{"formula": "1.06 µm InP region doped to a level of 3 × 10¹⁶ per cm³", "xc": "VASP (mBJ)", "breakdown voltage (BV) [V]": 47.6, "log10(J_tunnel) at VBR [A/cm²]": -13.3, "electric field for a hole ionisation coefficient of 10⁴ cm⁻¹ [MV/cm]": 0.437}
{"formula": "LiYTe2", "sg": "P3m1", "xc": "r2SCAN+rVV10", "theoretical band gap Eg [eV]": 1.7}
{"formula": "Au3PO4", "sg": "C2/c", "xc": "r²SCAN", "net magnetization [μB/atom]": 0.0}
{"formula": "GaAs grown in a hydrogen ambient (10^−1 bar, 600 °C, anion share 0.2) with Be at a doping level of 10^16.4 cm⁻³ and given a post-growth anneal at 400 °C", "xc": "VASP (PBEsol with hybrid band edges)", "remark": "an upper limit", "log₁₀(compensating charge density/cm⁻³)": 12}
{"formula": "Si: the Si(001) surface with 1 C, 1 Si, 1 Sn and 2 H added, structure d9dc2a", "xc": "Our DFT code (PBEsol)", "energy relative to the starting structure [eV]": -2.14}
{"formula": "epsilon-MoO3", "xc": "r2SCAN+rVV10", "mass density [g/cm^3]": 4.84, "decomposition energy (negative if stable) [meV/atom]": 24, "E_coh per atom [eV atom⁻¹]": 5.71, "expt.": "MoO3 (orthorhombic, Pnma): density = 4.69 g/cm³; MoO3 (rhombic, Pnma): cohesive energy = 5.5367 eV per atom (0 K)"}
{"formula": "TlHfTeSe", "sg": "P3m1", "xc": "r²SCAN", "mass density [g/cm^3]": 7.99, "decomposition energy (negative if stable) [meV/atom]": 66, "E_coh per atom [eV atom⁻¹]": 4.20, "density of states at the Fermi energy [per eV per atom]": 0.56}
{"formula": "LuRu2", "sg": "Fd-3m", "xc": "r²SCAN", "mass density [g/cm^3]": 12.25, "decomposition energy (negative if stable) [meV/atom]": 38, "E_coh per atom [eV atom⁻¹]": 5.97, "density of states at the Fermi energy [per eV per atom]": 0.84}
{"formula": "negatively charged NV center with a back tin atom in cubic SiC at ¹³C and ²⁹Si abundances of 1.1% and 2.7%", "xc": "VASP (PBE) and PyCCE", "¹³C Fermi contact term at C1 [MHz]": 60.1, "average number of nuclear-spin memories per center": 0.321, "inhomogeneous spin coherence time [µs]": 2.77, "T2 [ms]": 1.88}
{"formula": "CuS", "sg": "F-43m", "xc": "a learned potential, on a structure that the potential relaxed and DFT didn't", "MLIP-relaxed volume (no DFT relaxation) [Å3/atom]": 17.23, "MLIP formation energy (MLIP-relaxed structure, no DFT relaxation) [eV atom⁻¹]": -0.154, "MLIP energy above competing phases (MLIP-relaxed structure, no DFT relaxation) [meV/atom]": 100, "expt.": "CuS (P63/mmc): volume = 17.01 Å³/atom (diffraction); CuS (hexagonal, P63/mmc): formation enthalpy = -0.275 eV/atom"}
{"formula": "(111)-oriented TiSi2-type TiGe2 surface", "xc": "r²SCAN", "WF [eV]": 4.4}
{"formula": "AlTeI", "sg": "R-3m", "xc": "r2SCAN+rVV10", "mass density [g/cm^3]": 4.41, "E_coh per atom [eV atom⁻¹]": 3.21}